Computed values

Within r2SCAN meta-GGA, TiTaCo6 in P-6m2 is found to have a volume of 11.4 Å³ per atom.

Within DFT (PBE), zincblende aluminium antimonide is found to have a volume of 30.4 Å³ per atom. Measurements on it find a volume of 28.86 Å³/atom (diffraction).

alpha-elemental tin in Fd-3m (+1.5% biaxial strain parallel to (001)) was studied in GFN1-xTB (tight binding), where its volume equals 34.8 Å³ per atom. As measured, unstrained Sn (Fd-3m) has a volume of 34.19 Å³/atom (diffraction).

Within DFT-LDA, sphalerite-type cadmium(II) selenide (at 3 gigapascals) is found to have a volume of 26.3 Å³ per atom. Experimentally, CdSe (P63mc) at ambient pressure has a volume of 28.05 Å³/atom (diffraction).

trigonal TaMo2 in P-3m1 was studied in DFT (PBEsol), where its volume equals 16.0 Å³ per atom.

Within PET-OMAD-S (machine-learned potential), rocksalt zirconium mononitride (+3.6% biaxial strain parallel to (001)) is found to have a volume of 12.5 Å³ per atom. In experiments on unstrained ZrN (Fm-3m), the volume is 11.99 Å³/atom (diffraction).

Within DFT (PBEsol), delafossite copper(I) gallium oxide in R-3m (at 20 gigapascals) is found to have a volume of 9.9 Å³ per atom. Experimentally, CuGaO2 (R-3m) at ambient pressure has a volume of 11.32 Å³/atom (diffraction).

cubic titanium dihydride was studied in DFT (PBEsol), where its volume equals 7.0 Å³ per atom. In the lab, it shows a volume of 7.25 Å³/atom (diffraction).